DFT results

DFT (PBEsol) gives La4RuCuAu2 (Pmm2) a bulk elastic modulus of 69 GPa.

DFT (r2SCAN) gives the point defect Br_{I} (3-fold site) in americium(II) iodide (AmI2) (P21/c) (1 in 16) a net spin magnetisation per cell of 56 Bohr magnetons and a maximum local spin moment of 6.750 Bohr magnetons.

hybrid DFT (HSE06) gives a (110) film of Ti3Fe2Pd (about 8 Å thick (on the ordered crystal's own axes), with Ru for the outermost Fe) a WF of 4.6 eV.

PBEsol+DMFT gives the point defect Ni_{Cr} in HfCrN (P4/nmm) (1 in 8) a long-time d-shell moment in the paramagnet (maximum over sites) of 0.779 Bohr magnetons and a largest instantaneous d-shell moment m_inst of 2.272 Bohr magnetons.

hybrid DFT (HSE06) predicts that the point defect Al_{Yb}× in YbAl2Ge2 (P-3m1) (30-atom cell) has a D(E) averaged from about 0.4 eV below to about 0.4 eV above EF of 0.154 states/eV per atom.

DFT (r2SCAN) predicts that a sheet of ZrTi2Sn2S10 has an IP of 6.8 eV.

When TlNiO3 (P21/c) is measured, the volume is 10.66 Å³/atom (diffraction). DFT (PBEsol) predicts that TlNiO3 (Pnma) (remark: doubtful) has a V/N of 10 Å^3/atom.

hybrid DFT (HSE06) predicts that the point defect Va_{Ge}× (site 1 of 3) in La2NiAu3Ge4 (P-4m2) (30-atom cell, from the pure elements) (remark: doubtful: it includes the strain energy of another functional's geometry) has a ΔEf of 0.4 eV.